hybrid DFT (HSE06) run on Na5PO4Te (P4/nmm, No. 129), with the lattice vectors of Ag5PO4Te finished: calculated smallest direct gap = 4.301 eV
hybrid DFT (HSE06) run on ilmenite cadmium metastannate (R-3, No. 148) finished: calculated smallest direct gap = 2.879 eV [expt.: band gap = 3.07 eV (ilmenite)]
hybrid DFT (HSE06) run on La3CuSnSe7 (P63), -1% biaxial strain in the (0001) plane finished: calculated smallest direct gap = 2.222 eV
hybrid DFT (HSE06) run on Cu6V2S4TeSe3 (Cm), -0.5% biaxial strain in the (001) plane finished: calculated smallest direct gap = 1.826 eV
vdW-DF run on ordered MgTe0.2Se0.8 (Immm, No. 71), +2% (100) biaxial strain, out-of-plane dimension fixed finished: calculated smallest direct gap = 0.986 eV
DD-RSH-CAM run on C10H4N4S4 (P21/c, No. 14), 2 GPa finished: calculated smallest direct gap = 3.115 eV [expt.: C10H4N4S4 (P21/c) at ambient pressure: optical gap = 2.61 eV (powder, diffuse reflectance)]
vdW-DF2 run on HfSnTe4 (Cmc21, No. 36) finished: calculated smallest direct gap = 0.279 eV
DFT-PBEsol run on KHBr2 (I4/mcm, No. 140) finished: calculated smallest direct gap = 4.422 eV
HSE06+D3(BJ) run on C6H5ClN2O2 (Pc) finished: calculated smallest direct gap = 2.465 eV
r2SCAN+D3(BJ) run on 4H-SnS2 (P63mc) finished: calculated smallest direct gap = 1.887 eV [expt.: SnS2 (P-3m1): smallest direct gap = 2.88 eV (optical measurement)]
HSE06+D3 run on fluorine (F) (Fmmm, No. 69) finished: calculated smallest direct gap = 6.008 eV
hybrid DFT (HSE06) run on InAlO3 (R3c, No. 161), ε_biax = -1% in the (0001) plane finished: calculated smallest direct gap = 4.237 eV, hole mass (harmonic mean over directions) = 2.357 m_e